{"formula": "HfNbO4", "sg": "Pc, no. 7", "xc": "rSCAN", "theoretical band-gap energy [eV]": 0.0}
{"formula": "CdSnSSe", "sg": "Amm2", "case": "at 6 GPa", "xc": "r2SCAN+rVV10", "electronic DOS in a window of about ±0.2 eV centered on the Fermi energy [states/eV per atom]": 0.187, "Fermi velocity averaged over the Fermi surface [10⁵ m/s]": 4.943}
{"formula": "ordered MgS0.8Se0.2", "sg": "I4/mmm, no. 139", "xc": "GGA-PBEsol", "remark": "doubtful: it includes the strain energy of another functional's geometry", "enthalpy of formation [eV atom⁻¹]": -1.4}
{"formula": "La2MnTiO6", "sg": "Fm-3m, no. 225", "xc": "PET-OMat-S (machine-learned potential)", "K0 [GPa]": 142}
{"formula": "LiNO3", "sg": "R3m", "xc": "GGA-PBE", "remark": "without LO-TO splitting", "highest optical phonon frequency at Γ [cm^-1]": 1364, "measured": "LiNO3 (R-3c): highest zone-centre phonon 1385 cm⁻¹ (single crystal, polarized Raman spectroscopy)"}
{"formula": "BiCl3", "case": "sheet, on the lattice of YCl3", "xc": "DFT-LDA", "electron affinity χ [eV]": 4.4}
{"formula": "AgCrF3", "sg": "I4/mcm, no. 140", "case": "FM state", "xc": "DFT-LDA", "electronic DOS in a window of about ±0.2 eV centered on the Fermi energy [states/eV per atom]": 0.268, "spin polarization ratio near the Fermi energy [%]": 77.32, "maximum local spin moment [μB]": 3.690}
{"formula": "CuCNTe", "sg": "R3m, no. 160", "xc": "MACE-MPA-0 (machine-learned potential)", "mean atomic volume [A^3/atom]": 24}